Calculated properties

La2Cu5Ga3 [Ibam], (321) surface by DFT-r2SCAN -> specific surface energy 1.12 J m-2
B2 Ce1 Ru3 [P6/mmm] by DFT-r2SCAN -> heat of formation -0.54 eV per atom
Ge4 Mn4 Zr3 (121) [Immm] by DFT-r2SCAN -> r2SCAN molecular adsorption energy of NH3 -1.24 eV
TiCoBi [F-43m], (110) surface by DFT-r2SCAN (remark: on (110), with the saddle 0.85 eV below the gas) -> r2SCAN activation energy for NH3 dissociation from the gas phase 0.00 eV
La2IrGa [P21/m] by r2SCAN+rVV10 -> bulk modulus B 64 GPa
monoclinic GaTe [C2/m], interstitial Co by r2SCAN+rVV10, against HSE06's band edges -> donor transition level below the conduction band minimum 1.18 eV, acceptor CTL w.r.t. VBM 1.00 eV, depth of the deepest CTL from the closest band edge 0.68 eV
YCuOSe [P4/nmm], (001) surface by DFT-r2SCAN -> specific surface energy 0.73 J m-2
Hf2Se3 [Cc] by DFT-r2SCAN -> V/N 22.6 A^3/atom
Li2 Pt1 Sb1 [F-43m] by DFT-r2SCAN -> bulk modulus B 89 GPa
In1 S4 Zr2 [Cm] by r2SCAN+rVV10 -> G-modulus 22 GPa, elastic modulus 55 GPa
Ag1 As1 In2 Se2 [I-4m2] by DFT-HSE06 -> computed E_gap 0.51 eV
Li1 Nb8 O14 [Pmc2_1] by DFT-r2SCAN (remark: with most of the surface rearranged) -> degree of elongation of the equilibrium particle shape 1.13, flatness of the Wulff polyhedron 1.07, Wulff area ratio A_{hkl}/A_total for the dominant form 38 %, weighted surface energy of the Wulff shape 1.089 J m-2, E_f of a 5 nm nanoparticle -2.521 eV per atom, ECS sphericity 0.91
Ba1 Gd2 Ni1 O5 [Immm] by r2SCAN+U+rVV10 -> mass density 7.81 g cm⁻³, decomposition energy (negative if stable) -5 meV/atom
Ir3Sn4 [Pnma], (101) surface by DFT-PBEsol -> specific surface energy 1.02 J m-2
MgMoN2 [P63/mmc] by derived from a search for surface states (r2SCAN) (remark: may differ on a face or cut of like energy) -> semi-local surface gap normalised to the bulk value, Eg,surf/Eg,bulk 0.00 %
hexagonal Al4SiC4 by GW (G0W0@r2SCAN) -> computed E_gap 2.21 eV; vs experiment: band gap 2.4 eV (hexagonal, single crystal, UV-Vis-NIR transmittance)
Pb3GeO5 [P21], (101) surface by r2SCAN+rVV10 -> E_vac − E_CBM (semilocal DFT) 2.77 eV, ionisation potential from a semi-local functional 5.50 eV
Na1 Tl1 [P6_3/mmc] by optB86b-vdW -> V/N 30.1 A^3/atom; vs experiment: Na1 Tl1 (Fd-3m): volume 25.97 Å³/atom (diffraction)
O6 Ti2 Zr1 [P1], lithium interstitial by the study of a defect in HSE06 (with r2SCAN's lattice and size correction) -> donor ionisation energy EC − ED calculated with HSE06 0.72 eV, HSE06 energy separation between the deepest defect level and the nearest band edge 0.72 eV
Ge1 Mn1 Ti1 [P-62m] by DFT-r2SCAN -> mass density 6.36 g cm⁻³, decomposition energy (negative if stable) -95 meV/atom, E_coh 4.51 eV per atom, total density of states (TDOS) at EF 0.36 per eV per atom
As2 Ba1 Ni2 O8 [R-3], neutral oxygen vacancy by DFT-r2SCAN -> change in net magnetic moment per vacancy 0.00 μ_B
rock-salt RbF by DFT-r2SCAN -> V/N 22.4 A^3/atom; vs experiment: volume 22.43 Å³/atom (diffraction)
In1 Ni6 Zn3 [P2_1/m] by r2SCAN+rVV10 -> net magnetic moment μ 0.00 μ_B/atom
Cr1 Mo31 O48 [R3] by r2SCAN+U -> max. atomic moment 2.45 μ_B, magnetisation μ0M 0.00 T, min(E_non-FM) − EFM -200 meV per magnetic atom